First-principles data

[DFT-r2SCAN] InBiSb2O6 (space group Pc, monoclinic): mean separation ⟨d⟩ between indium and its 5 closest neighbors = 2.132 Å
[DFT-PBEsol] NaCl-type calcium monoselenide: unit cell dimension a = 5.869 Å, calculated density = 3.912 g/cc, mean nearest-neighbor separation = 2.934 Å, mean separation ⟨d⟩ between calcium and its 6 closest neighbors = 2.934 Å; vs experiment: a = 5.91 Å (rocksalt), density = 3.806 g/cm³
[PET-OMAD-S (machine-learned potential)] Be3Cd2Zn2S7 (space group R3m, rhombohedral): volume per atom = 18.4 A^3/atom
[DFT-PBEsol] cadmium diarsenide (space group I4122, tetragonal) (remark: without LO-TO splitting): highest phonon wavenumber at q = 0 (without LO–TO splitting) = 253 cm⁻¹
[PET-OMat-S (machine-learned potential)] YCrF6 (space group R-3, rhombohedral), -1.5% equibiaxial strain in (0001) (remark: without LO-TO splitting): highest phonon wavenumber at q = 0 (without LO–TO splitting) = 605 cm⁻¹
[DFT (LDA)] BeTe (space group F-43m): average high-frequency dielectric constant = 7.493, n_∞ (orientational average) = 2.737, linear birefringence (e-ray index minus o-ray index) = 0.000; vs experiment: electronic permittivity = 6.9, refractive index = 2.65 (at 589 nm)
[r2SCAN+SOC] YScInAl (space group P4mm, tetragonal): DOS near E_F (about ±0.2 eV) = 0.463 states/eV per atom
[DFT-PBEsol] Cu4SiGeS6 (space group Cm, monoclinic): volume per atom = 17.5 A^3/atom